Simulation summary

Compound & Space group & Case & observed & Method & Remark & Result \\
\hline
YScAl$_2$ & P4/mmm & - & - & LDA & - & N(E) within ~0.4 eV of E$_F$ 0.527 states/eV per atom \\
GeS2 & P42/nmc & Se substituting for Ge, 1 in 8 & undoped GeS2 (amorphous): optical gap 3.07 eV (298 K, Tauc gap) & GW (G0W0 from r2SCAN) & - & theoretical widest DOS gap near the Fermi level E$_F$ 2.269 eV; theoretical energy separation between the highest filled and lowest empty states 2.269 eV \\
AlB2-type manganese diboride & - & As incorporated on the Mn sublattice, 1 of 8 replaced & - & r2SCAN & not the ground state & a-axis length 3.007 angstrom; lattice constant c 3.271 angstrom; average bond length at the dopant site (12 nearest neighbors) 2.449 angstrom; volume change per atom 7.701 % \\
Ni$_4$Cu$_4$Zn(001) surface & I4/mmm & t$_{film}$ = 3.6 Å & - & HSE06 & doubtful & work function 4.82 eV \\
Ba$_4$Pd$_3$ & I$\bar{4}$3d & Li incorporated on the Pd sublattice, 1 of 12 replaced & - & optPBE-vdW & doubtful: it includes the strain energy of another functional's geometry & energy of substitution 1.75 eV \\
Ba$_2$Nb$_5$O$_9$ & P4/mmm & Ra incorporated on the Ba sublattice, 1 of 4 replaced & - & r2SCAN & - & N(E) within ~0.4 eV of E$_F$ 0.168 states/eV per atom \\
calcium hydride fluoride & Pmc2$_1$ & - & - & HSE06 & - & mixing energy relative to CaF$_2$ and CaH$_2$ in the Pnma structure 27.89 meV/atom \\
Ag4Zn5 & - & (100) film, about 8 Å thick ({110} on the underlying cubic axes), with Au for the outermost Ag & - & HSE06 & - & N(E) within ~0.2 eV of E$_F$ 0.287 states/eV per atom \\
Mg$_2$Pd$_5$P$_2$ & P4/mmm & Ag incorporated on the Pd sublattice (14-fold site), 1 of 20 replaced & - & MACE-MPA-0 (machine-learned potential) & - & energy of substitution 0.73 eV \\
UNi$_4$Sn & F$\bar{4}$3m & neutral vacant Ni site, 24-atom supercell & - & PBEsol & - & average nearest-neighbor outward relaxation at the defect site -0.068 angstrom; largest displacement magnitude among host-lattice atoms 0.138 angstrom \\
Rb$_2$TeBr$_4$I$_2$(101) surface & I4/m & t$_{film}$ = 6.4 Å & - & r2SCAN+rVV10 & - & theoretical min. direct gap 2.373 eV \\
Ba4N2F & R-3m & - & - & vdW-DF3-opt2 & - & N(E) within ~0.4 eV of E$_F$ 0.291 states/eV per atom \\
LaInO & P4/nmm & - & - & N12 & - & V/N 23.2 A^3/atom \\
Cu4Ge2Te3Se3 & P1 & - & - & PBEsol & - & optical reflectivity at a wavelength of 589 nm 38.03 %; real part of the complex refractive index at 589 nm 3.397; extinction coefficient κ (λ = 589 nm) 1.611; real part of the complex refractive index at 193 nm 1.855; extinction coefficient κ (λ = 193 nm) 2.222 \\
LaHCl2 & P63/mmc & neutral La vacancy, 32-atom cell & - & optB88-vdW & - & total magnetic moment per cell 1 Bohr magnetons; maximum local spin moment 0.571 Bohr magnetons \\
Y2RuF2 (yttrium ruthenium fluoride) & I4/mmm & (100) facet, 5.2 Å film & - & PBEsol+DMFT & - & theoretical band-gap energy 0.00 eV \\
Mg3RhPd2Ga3 & P-62m & In substituting for Mg, 1 in 9 & - & HSE06 & - & energy of substitution 0.34 eV \\
Cd$_4$Zn$_4$S$_3$Se$_5$ & P3m1 & Cu incorporated on the Zn sublattice (site 2 of 4), 1 of 12 replaced & - & r2SCAN & doubtful: the moment doesn't fit the electron count, so bands are partly filled on this k-mesh & theoretical widest DOS gap near the Fermi level E$_F$ 1.062 eV; theoretical energy separation between the highest filled and lowest empty states 0.000 eV \\
hcp silver & P6$_3$/mmc & Na on a lattice site, 1 of 36 replaced & - & PBEsol & - & energy of substitution 0.15 eV \\
W$_2$Al$_5$(100) surface & P4/mbm & t$_{film}$ = 13.7 Å & - & HISS & - & work function 4.75 eV \\
Ruddlesden–Popper Sr$_3$Ti$_2$O$_7$ & I4/mmm & P incorporated on the O sublattice (site 1 of 3), 1 of 28 replaced & - & MACE-MPA-0 (machine-learned potential) & doubtful & energy of substitution 6.98 eV \\
Ba2AuCu & R3m & - & - & HSE06 & - & N(E) within ~0.2 eV of E$_F$ 0.530 states/eV per atom; mean magnitude of the group velocity on the Fermi surface 4.133 10⁵ m/s \\
Ba4Zn3CdO4S4 & Cm & - & - & evGW@r2SCAN & - & theoretical band-gap energy 3.95 eV \\
α-cristobalite aluminum phosphate & - & - & AlPO4 (P3221): volume 12.88 Å³/atom (298 K, diffraction) & PBEsol & - & V/N 15.2 A^3/atom \\
Y$_3$NiAl$_3$ & P$\bar{1}$ & Au incorporated on the Ni sublattice, 1 of 4 replaced & - & MACE-MPA-0 (machine-learned potential) & - & energy of substitution -0.73 eV \\
NbFe & Pm$\bar{3}$m & - & - & PBEsol+DMFT & - & maximum long-time d-shell magnetic moment in the paramagnetic phase 1.035 Bohr magnetons; instantaneous d-shell moment (maximum over sites) 1.964 Bohr magnetons; quasiparticle mass enhancement 1/Z 2.605 \\
Ti$_2$TaAlIr$_4$Co$_8$ & Fmm2 & - & - & MACE-MPA-0 (machine-learned potential) & - & bulk modulus K 235 GPa \\
CdSn7O8 & P4mm & - & - & r2SCAN+rVV10 & - & N(E) within ~0.4 eV of E$_F$ 0.131 states/eV per atom \\
rock salt niobium carbide & - & Na incorporated on the Nb sublattice, 1 of 16 replaced & - & MACE-MPA-0 (machine-learned potential) & - & energy of substitution 3.68 eV \\
Li$_2$MgGeTe$_4$ & I$\bar{4}$ & Sb incorporated on the Te sublattice, 1 of 16 replaced & - & HSE06 & - & a-axis length 6.446 angstrom; lattice constant c 12.09 angstrom; average bond length at the dopant site (4 nearest neighbors) 2.810 angstrom; volume change per atom 0.239 % \\
Ti$_4$CoBi$_2$(101) surface & I4/mcm & t$_{film}$ = 6.5 Å & - & PBEsol & - & N(E) within ~0.2 eV of E$_F$ 1.198 states/eV per atom \\
Ba$_8$Ca & I4/mmm & - & - & r2SCAN & - & a-axis length 13.23 angstrom; lattice constant c 6.573 angstrom; mass per unit volume 3.286 g/cm3; average nearest-neighbor distance ⟨d$_{NN}$⟩ 4.310 angstrom; min. internuclear distance 4.291 angstrom \\